L12 Mn3Ge | PBEsol+SOC | DOS near E_F (about ±0.2 eV) 1.183 states/eV per atom | largest local magnetic moment (spin contribution) 2.356 μB | maximum on-site orbital magnetic moment (absolute value) 0.016 μB; vs observed: ordered moment = 0.87 μB (powder, for Mn, saturation magnetisation per Mn)
La2Sc2HfZrPt4 (space group C222, no. 21), +2.25% shear strain between [100] and [001] | HSEsol+SOC | DOS near E_F (about ±0.2 eV) 0.682 states/eV per atom
TiTa2Mo (space group Fm-3m, no. 225) | rMS-RPBEl | DOS near E_F (about ±0.2 eV) 1.455 states/eV per atom | mean Fermi speed 4.546 10⁵ m/s | total-energy difference E − E_Immm 36.20 meV atom⁻¹
VPt7Ge2 (space group I4/mmm, no. 139) | r2SCAN | DOS near E_F (about ±0.2 eV) 0.525 states/eV per atom | spin polarization near the Fermi level 36.90 % | largest local magnetic moment (spin contribution) 1.644 μB
Nb3Co2NiSi3 (space group P3m1) | optB88-vdW | DOS near E_F (about ±0.2 eV) 0.432 states/eV per atom
beta-NiAs2, +1.5% biaxial strain in the (001) plane | optB88-vdW | DOS near E_F (about ±0.2 eV) 0.414 states/eV per atom
Pd8Ge (space group I4/mmm) | r²SCAN+rVV10 | DOS near E_F (about ±0.2 eV) 1.061 states/eV per atom
PtCo2Ni2Al5 (space group R3m, no. 160) | HSE06 | DOS near E_F (about ±0.2 eV) 0.145 states/eV per atom